{"formula": "triclinic C10H11NTe", "sg": "P-1", "xc": "DFT-LDA", "hole conductivity effective mass (directional harmonic mean) [m_0]": 3.210}
{"formula": "tetragonal Rh4CuZnGa2", "sg": "P4/mmm", "case": "P4/mmm ordered phase, 67% dissimilar pairs", "xc": "PET-MAD-S 1.6 (machine-learned potential)", "atomic volume [Å3/atom]": 13.2}
{"formula": "Heusler Ni2CuSn", "xc": "GGA-PBEsol", "atomic volume [Å3/atom]": 12.8, "experimental value": "volume = 13.05 Å³/atom (diffraction)"}
{"formula": "orthorhombic Al2TaC2", "sg": "Immm", "xc": "PET-OMAD-S (machine-learned potential)", "lowest zone-centre optic mode frequency (negative when imaginary) [1/cm]": 120.9}
{"formula": "tetragonal Pd2CuSn", "sg": "P4/mmm", "xc": "r²SCAN", "DOS within ~0.2 eV of EF [states/eV per atom]": 0.393, "mean carrier speed at the Fermi energy [10⁵ m/s]": 6.904, "polycrystalline shear modulus in the Voigt-Reuss-Hill approximation [GPa]": 50.08, "E_VRH [GPa]": 135.8, "elastic stiffness constant C11 [GPa]": 203.8, "elastic stiffness constant C12 [GPa]": 124.9}
{"formula": "rhombohedral La2NiVO6", "sg": "R-3", "case": "at a pressure of 4.5 GPa", "xc": "GGA-PBEsol", "atomic volume [Å3/atom]": 11.3}
{"formula": "trigonal Hf4SnS9Se", "sg": "P3m1", "xc": "MS2", "theoretical direct gap Eg,dir [eV]": 1.566}
{"formula": "tetragonal Pt4NiAg", "sg": "P4/mmm", "case": "↑↓↑↓ spin stacking of (110) planes", "xc": "BEEF-vdW", "largest single-site spin moment (m_max) [Bohr magnetons]": 0.646}
{"formula": "tetragonal W3MoO12", "sg": "I4mm", "case": "at a pressure of 9 GPa", "xc": "GGA-PBEsol", "remark": "doubtful", "CBM effective mass [m_0]": 0.23}
{"formula": "orthorhombic WRu6Si5", "sg": "Cmmm", "xc": "HSEsol", "atomic volume [Å3/atom]": 12.6}
{"formula": "NbTi2S2Se4", "sg": "P3m1", "xc": "rev-vdW-DF2", "formation enthalpy [eV/atom]": -1.07}
{"formula": "Rb2Cu2STe", "sg": "Amm2", "case": "-1.5% uniaxial strain along [010]", "xc": "HSE", "theoretical direct gap Eg,dir [eV]": 2.589}